DFT results

L21 Fe2MnSi, [110]–[001] shear strain: +1.2% by r²SCAN -> magnetic moment 0.8 μB per atom; vs lab value: unstrained Fe2MnSi (Fm-3m): saturation moment per atom 0.4625 μB (2 K, spontaneous magnetization)
GdSnAl3 [I4mm] by r²SCAN -> magnetic moment 1.5 μB per atom
CuAlF6 [R-3] by SOGGA11 -> magnetic moment 0.2 μB per atom
FeCu4S4 [I-42m], +3% uniaxial strain along [001], other dimensions held by DFT-LDA -> magnetic moment 0.4 μB per atom
trigonal ZnCoCa2O2Se2 [P3m1] by r²SCAN (remark: not the ground state) -> magnetic moment 0.4 μB per atom
hexagonal PbFe3Sb2 [P-6m2] by AM05 -> magnetic moment 1.3 μB per atom
cubic AlTiIrNb [F-43m], with the lattice vectors of NbIrCuAl by HSE -> magnetic moment 0.7 μB per atom
trigonal VSSe [P3m1], with the lattice vectors of HfSSe by MS-B86bl -> magnetic moment 0.4 μB per atom
cubic SnNiFe2 [F-43m] by PBEsol+SOC -> magnetic moment 1.3 μB per atom
rhombohedral ZnFeLa2O6 [R-3] by PBEsol+SOC -> magnetic moment 0.2 μB per atom
CoCu5 [P4/mmm] by PBEsol+SOC -> magnetic moment 0.3 μB per atom
monoclinic CoBa3O6 [C2/m], with the lattice vectors of Ba3IrO6 by GGA-PBEsol -> magnetic moment 0.3 μB per atom
YCrF6 [R-3] by HLE17 -> magnetic moment 0.4 μB per atom
rhombohedral MoFeMn2O6 [R3] by r²SCAN (remark: doubtful) -> magnetic moment 1.0 μB per atom
orthorhombic NiMnCo2B2 [Fmm2] by optB86b-vdW -> magnetic moment 0.8 μB per atom
tetragonal rutile VO2, ε_[110] = -1%, uniaxial by LAK -> magnetic moment 0.3 μB per atom